DFT results

| compound | space group | case | functional | result | measured |
|---|---|---|---|---|---|
| Ta₄Re₃ | I4/mmm, #139 | - | PET-OMat-S (machine-learned potential) | energy of formation -0.40 eV per atom | - |
| Sc4TiCd5 | P4/mmm | +1% biaxial strain in the (110) plane | HSE06 hybrid DFT | net moment 0.13 μB per atom | - |
| Gd2S3-type Y2O3 | Pnma | -2% uniaxial strain along [010] | r2SCAN meta-GGA | volume 12.7 Å³ per atom | unstrained Y2O3 (Ia-3): volume = 14.87 Å³/atom (diffraction) |
| 2H-silver aluminum oxide | - | +1.2% biaxial strain in the (11-20) plane | TPSS | median energy of the optical transitions 4.676 eV; energy relative to the unstrained cell 3.841 meV/atom; mean in-plane stress, positive in tension 4.747 GPa | - |